| compound | space group | case | method | remark | result | lab value |
|---|---|---|---|---|---|---|
| GeSiO4 | Cmmm | -1% uniaxial strain along [100] | HSE06@PBE | - | calculated minimum direct band gap 5.105 eV | - |
| YAlN$_2$ (yttrium aluminum nitride) | P$\bar{6}$m2, #187 | - | LDA | - | average electron effective mass 0.16 m_e | - |
| Pb4Se3S | Pm-3m | - | r2SCAN | - | lowest optical phonon frequency at Γ (imaginary shown as negative) -46.76 cm-1 | - |
| tungsten disulphide (WS$_2$) | - | nanosheet, uniaxially strained by +4.5% along a shortest lattice vector | rSCAN | - | calculated band gap E$_g$ 1.46 eV | - |
| CMoNbSi | R3m, #160 | (11$\bar{2}$0)-plane biaxial strain: -1.2% | r2SCAN | - | calculated band gap E$_g$ 0.00 eV | - |
| lanthanum lutetium oxide (LaLuO$_3$) | C2/m, #12 | -0.75% strain applied along the [010] axis | PBE | - | average electron effective mass 1.30 m_e | - |
| Cu-Ga-Cd compound CuGaCd | Pmmm, #47 | (001) biaxial strain, ε$_∥$ = -2.25%, ε$_⊥$ = 0 | PBEsol | - | N(E) within ~0.2 eV of E$_F$ 0.299 states/eV per atom; ⟨v$_F$⟩ 10.57 10⁵ m/s | - |
| Hf$_2$Nb$_2$TiC$_5$ (hafnium niobium titanium carbide) | I4mm, #107 | - | PBE | - | N(E) within ~0.2 eV of E$_F$ 0.276 states/eV per atom | - |
| indium monosulfide (InS) | - | nanosheet | PBE | - | lowest optical phonon frequency at Γ (imaginary shown as negative) 42.84 cm-1 | - |
| PbSi7C4 | P3m1 | - | rev-vdW-DF2 | - | D$_{calc}$ 4.380 g/cm^3; average nearest-neighbour interatomic distance 2.009 angstrom; length of lattice vector a 3.160 angstrom; lattice constant c 19.81 angstrom; mean first-shell distance at the Pb site 2.863 angstrom | - |
| CdZn3Se2Te2 | Pm | at 1.5 GPa | r2SCAN | doubtful | directionally averaged hole effective mass (harmonic mean) 0.477 m_e | - |
| cubic ClCsO$_4$ | - | (001)-plane biaxial strain: +2.4% | LDA | - | average volume per atom 18.8 Å³/atom | unstrained ClCsO4 (F-43m): volume = 21.01 Å³/atom (diffraction) |
| SnGe (tin germanide) | I$\bar{4}$m2, #119 | (110)-plane biaxial strain: -1% | PBE | - | average volume per atom 23.4 Å³/atom | - |
| GeO$_2$V$_2$ | - | nanosheet | BLYP | - | calculated band gap E$_g$ 0.00 eV | - |
| C$_7$Ge | P$\bar{4}$3m, #215 | (001)-plane biaxial strain: -0.5% | r2SCAN | - | directionally averaged hole effective mass (harmonic mean) 0.328 m_e; strain energy per atom 0.908 meV atom⁻¹; average of the two in-plane principal stresses (tension taken as positive) -4.106 GPa | - |
| Hg$_3$SeTe$_2$ | P3m1, #156 | -3.6% strain applied along the [0001] axis | LDA | - | strain energy per atom 7.386 meV atom⁻¹; uniaxial stress (+ tensile, − compressive) -1.972 GPa | - |
| MoSe$_3$TeW | P3m1, #156 | - | SCAN | - | calculated band gap E$_g$ 0.79 eV | - |
| marcasite-type RuP2 | Pnnm | - | r2SCAN | - | D$_{calc}$ 6.200 g/cm^3; average nearest-neighbour interatomic distance 2.272 angstrom; length of lattice vector a 5.110 angstrom; length of lattice vector b 5.899 angstrom; lattice constant c 2.897 angstrom; mean bond length between the P site and its 6 nearest neighbours 2.521 angstrom | density = 6.261 g/cm³ (x-ray), a = 5.117, b = 5.891, c = 2.871 Å (diffraction, on the paper's own axes) |
| ZrTiGe2 | P-6m2 | - | r2SCAN | - | N(E) within ~0.2 eV of E$_F$ 0.217 states/eV per atom; ⟨v$_F$⟩ 3.882 10⁵ m/s | - |
| ScSe$_2$TaTe$_2$ | P3m1, #156 | -1% strain applied along the [11$\bar{2}$0] axis | PBE+D3(BJ) | - | length of lattice vector a 3.562 angstrom; lattice constant c 13.56 angstrom; D$_{calc}$ 7.178 g/cm^3; average nearest-neighbour interatomic distance 2.695 angstrom; minimum distance from Sc to its nearest neighbors 2.568 angstrom; longest Sc–neighbour distance in the first coordination sphere 2.570 angstrom | - |
| B$_2$CuO$_6$Pb$_2$ | R$\bar{3}$m, #166 | at p = 12 GPa | r2SCAN | - | magnetization M 0.09 Bohr magnetons per atom | - |
| Fe-Pd-Ni compound FePdNi$_2$ | P4/mmm, #123 | - | PBEsol | - | magnetization M 1.15 Bohr magnetons per atom | - |
| W2MoReS8 | P-6m2 | +3% shear strain between [1-100] and [0001] | PBE+D3(BJ) | - | magnetization M 0.03 Bohr magnetons per atom | - |
| hexagonal GST-147 | P$\bar{3}$m1, #164 | - | PBEsol | doubtful: the gap is so narrow that the bands may be crossed or inverted | calculated minimum direct band gap 0.124 eV | - |
| MgCo$_3$O$_4$ (magnesium cobalt oxide) | P3m1, #156 | - | rigid-ion Morse (force field) | - | modulus of rigidity (Hill average) 32.39 GPa; Hill Young's modulus E$_H$ 89.00 GPa; elastic stiffness constant C$_{11}$ 170.4 GPa; elastic stiffness constant C$_{12}$ 109.7 GPa; elastic stiffness constant C$_{13}$ 97.28 GPa; elastic stiffness constant C$_{33}$ 128.9 GPa | - |
| HfMnGe (hafnium manganese germanide) | P$\bar{6}$2m, #189 | - | PBEsol | - | magnetization M 0.69 Bohr magnetons per atom | - |
| CMo$_2$N$_2$Nb | Pm, #6 | - | MACE-MPA-0 (machine-learned potential) | - | lowest optical phonon frequency at Γ (imaginary shown as negative) 68.18 cm-1 | - |
| CsCl-type InLa | - | - | r2SCAN+rVV10 | - | elastic stiffness constant C$_{44}$ 42.14 GPa; Hill-averaged Poisson ratio 0.311 | - |
| Co-In compound CoIn$_3$ | P6$_3$/mmc, #194 | - | PBEsol | doubtful | N(E) within ~0.2 eV of E$_F$ 0.759 states/eV per atom | - |
| ZrTaNb$_4$N$_6$ (zirconium tantalum niobium nitride) | P3m1, #156 | (0001)-plane biaxial strain: -1.5% | PBEsol | - | N(E) within ~0.4 eV of E$_F$ 0.234 states/eV per atom; strain energy per atom 11.58 meV atom⁻¹; average of the two in-plane principal stresses (tension taken as positive) -11.61 GPa | - |
| Ge$_5$Si | Imm2, #44 | - | r2SCAN | - | average volume per atom 22.3 Å³/atom | - |
| BaAl$_2$ZrO$_6$ (barium aluminum zirconium oxide) | P2$_1$/m, #11 | in the unit cell of BaAl$_2$TiO$_6$ | PBE | - | directionally averaged hole effective mass (harmonic mean) 1.431 m_e | - |